cubic Hf-W compound HfW in #227 was studied in OFR2, where its volume equals 18 Å³/atom.

Within LDA, tetragonal Au-Cu-Al compound Au2CuAl in #123 is found to have a density of states within about 0.2 eV of the Fermi energy of 0.264 states/eV per atom, an average Fermi velocity of 11.04 10⁵ m/s, a G_VRH of 31.98 GPa, a Young's modulus E in the Hill approximation of 90.31 GPa, a single-crystal elastic constant C11 of 247.2 GPa and a single-crystal elastic constant C12 of 102.6 GPa.

Within HSEsol, orthorhombic PtNiGeSi in #25 is found to have a volume of 13 Å³/atom.

Within PBEsol, orthorhombic scandium selenide (Sc2Se3) in #62 (biaxial ε_∥ = +4.5%, (001) plane) is found to have a strain energy per atom of 33.26 meV per atom and a mean biaxial stress (tension positive) of 5.359 GPa.

Within PET-MAD-S 1.6+D3(BJ) (machine-learned potential), triclinic ZnAl2SeTe3 in #1 (-0.75% [001] uniaxial strain) is found to have a volume of 28 Å³/atom.

MoSi2-type Ti2Pd (biaxial ε_∥ = +1.5%, (110) plane) was studied in r2SCAN, where its minimum optical phonon frequency ω_min at the Γ point (imaginary modes negative) equals 140.1 1/cm.

Within PET-MAD-S 1.6 (machine-learned potential), rhombohedral Ta5C2Ge2Sn in #160 (remark: without LO-TO splitting) is found to have a top zone-centre optical mode of 698 1/cm.

orthorhombic Na4Be4AsP3 in #44 was studied in HSE06, where its minimum optical phonon frequency ω_min at the Γ point (imaginary modes negative) equals 88.03 1/cm.

hexagonal copper silicide (Cu2Si) in #189 was studied in SCAN+rVV10, where its E_f equals 0.0 eV atom⁻¹.

tetragonal NbSiAs in #129 (biaxial ε_∥ = -3%, (110) plane) was studied in LDA, where its volume equals 15 Å³/atom. In the lab, unstrained NbSiAs (P4/nmm) shows a volume of 16.04 Å³/atom (diffraction).

Within optB86b-vdW, tetragonal lithium barium bismuth phosphide (Li2BaBiP) in #107 is found to have a density of states within about 0.2 eV of the Fermi energy of 0.149 states/eV per atom.

hexagonal YScCSe in #187 was studied in PBEsol, where its lattice constant a equals 3.597 Å, its lattice constant c equals 12.67 Å, its theoretical density equals 5.260 g/cm³ and its average nearest-neighbor distance equals 2.519 Å.

Within r2SCAN+D3(BJ), BiSb3S4Te2 in Cm (+2% uniaxial strain along [010]) is found to have a minimum optical phonon frequency ω_min at the Γ point (imaginary modes negative) of -49.53 1/cm.

Cu2ZnIn2Se5 in Cm was studied in LDA, where its volume equals 23 Å³/atom.

Within WC, cubic Cs3OI in #221 is found to have a volume of 39 Å³/atom.

tetragonal copper cadmium gallium selenide (CuCd2GaSe4) in #121 was studied in HSE06, where its theoretical direct band gap equals 1.325 eV.

monoclinic Gd4O4SeS in #12 was studied in mBEEF, where its volume equals 18 Å³/atom.

Within r2SCAN, orthorhombic gallium telluride (Ga2Te3) in #44 is found to have a theoretical density of 5.383 g/cm³, an average nearest-neighbor distance of 2.600 Å, a lattice constant a of 4.183 Å, a b of 12.64 Å, a lattice constant c of 6.096 Å and a mean first-shell distance ⟨R⟩ for the Te site of 2.646 Å. As measured, Ga2Te3 (sphalerite, F-43m) has a density of 5.75 g/cm³.

Within mTASK, trigonal titanium tin telluride (TiSn2Te6) in #162 (remark: doubtful) is found to have a density of states within about 0.2 eV of the Fermi energy of 0.553 states/eV per atom.

SrCu2Al3 in P6/mmm was studied in optB88-vdW, where its density of states within about 0.2 eV of the Fermi energy equals 0.317 states/eV per atom.

cubic Zr-Ni-Ga compound ZrNi4Ga in #216 was studied in r2SCAN+rVV10, where its volume equals 13 Å³/atom.

monoclinic H2HgF4 in #12 was studied in GW (G0W0 from HSE06), where its theoretical band-gap energy equals 6.6 eV.

monoclinic AgHg2InTe3Se in #8 was studied in r2SCAN, where its highest zone-center phonon frequency of the computed cell equals 187.8 1/cm and its mixing energy relative to AgHg2InSe4 and AgHg2InTe4 in the I-42m structure equals 5.671 meV per atom.

orthorhombic Sc-Ti-Pt compound ScTiPt2 in #51 was studied in r2SCAN, where its density of states within about 0.2 eV of the Fermi energy equals 0.700 states/eV per atom.